First-principles data

At the DFT (PBE) level, RbIrTe2 in R-3m shows a ΔEf of -0.49 eV/atom.
According to DFT (PBE), Gd2PdN2 in I4/mmm has a maximum local magnetic moment of 6.77 Bohr magnetons, a magnetic polarization J of 0.00 T, a Fermi-level spin polarization magnitude of 0.0 % and an energy advantage of parallel spin alignment over the best alternative arrangement of -4 meV per magnetic atom.
At the the learned potential PET-MAD, at its own relaxed structure and not DFT's level, Sr6PbC in Fm-3m shows a MLIP equilibrium volume V0 of 53.91 Å³/atom, an E_form (relaxed and evaluated with an ML potential) of 0.174 eV/atom and an energy above hull after MLIP-only relaxation of 475 meV per atom.
At the r2SCAN+rVV10 level, InPaF8 in P-4 shows a density ρ of 6.97 g/cm3 and a cohesive energy of the solid of 5.22 eV/atom.
At the r2SCAN meta-GGA level, Li2CaBi in Fm-3m (remark: the magnetic order is undecided) shows a magnetic moment of 0.23 Bohr magnetons per atom.
At the r2SCAN+rVV10 level, K2RuCl6 in I4/mmm shows a density ρ of 2.91 g/cm3, an energy relative to the most stable decomposition products of -73 meV per atom and a cohesive energy of the solid of 3.37 eV/atom. Experiment gives K2RuCl6 (Fm-3m) a density of 2.782 g/cm³.
At the r2SCAN+U level, Mn3F8 in P-1 shows a calculated min. direct gap of 1.06 eV.
At the HSE06 hybrid DFT level, Hg2GeTe4 in I-42m shows a calculated min. direct gap of 0.36 eV. In experiments on Hg2GeTe4 (I-4), the band gap is 0.4 eV (polycrystal, Goldsmid-Sharp estimate from the measured Seebeck maximum).
At the HSE06+D3 level, MnNb2S4 in Pnnm shows a maximum local magnetic moment of 4.23 Bohr magnetons, a magnetic polarization J of 0.00 T and an energy advantage of parallel spin alignment over the best alternative arrangement of -69 meV per magnetic atom.
According to r2SCAN+U, La2MnFeO6 in P-1 has a density ρ of 6.58 g/cm3 and an energy relative to the most stable decomposition products of 17 meV per atom.
According to r2SCAN meta-GGA, CePt5Sb in R-3m has a magnetic moment of 0.00 Bohr magnetons per atom.
According to r2SCAN meta-GGA, Zr2Fe3Au in P63/mmc has a magnetic moment of 0.00 Bohr magnetons per atom.
At the r2SCAN meta-GGA level, LaTh2O4N in Imm2 shows a density ρ of 8.30 g/cm3, an energy relative to the most stable decomposition products of 51 meV per atom and a cohesive energy of the solid of 7.45 eV/atom.
At the r2SCAN meta-GGA level, Li3Zr5N7 in P3m1 shows a density ρ of 5.51 g/cm3, an energy relative to the most stable decomposition products of 51 meV per atom and a DOS at EF of 0.18 per eV per atom.
According to r2SCAN meta-GGA, ZnBe4O5 in Cmc21 has a V/N of 7.7 Å³/atom.
At the r2SCAN+D4 level, P4O6 in Fd-3m shows a density ρ of 2.14 g/cm3 and an energy relative to the most stable decomposition products of 201 meV per atom. Experiment gives P4O6 (monoclinic, P21/m) a density of 2.135 g/cm³.
According to r2SCAN+U, Rb3Co3F14 in C2/m has a V/N of 15.6 Å³/atom.
At the r2SCAN+rVV10 level, Li2Mn4Se5 in I-4 shows a magnetic moment of 0.00 Bohr magnetons per atom.
At the r2SCAN meta-GGA level, Cr3GaC in Pm-3m shows a V/N of 12.3 Å³/atom.
At the r2SCAN meta-GGA level, La4Cu3MoO12 in Pmmn shows a ΔEf of -2.56 eV/atom.
According to DD-r2SCANH with spin-orbit coupling, Li9SbAs2 in I4/mmm has a bandgap difference (lowest direct − fundamental, DD-r2SCANH) of 0.39 eV.
According to r2SCAN+U, Co2VO4 in Cm has a V/N of 10.6 Å³/atom.
According to r2SCAN meta-GGA, CsLiCd3O4 in C2/m has a calculated E_gap of 1.13 eV.
According to HSE06 hybrid DFT, Pb2(BO3)Br in P321 has a calculated E_gap of 4.26 eV. As measured, Pb2(BO3)Br (P321) has a band gap of 3.33 eV (UV absorption edge).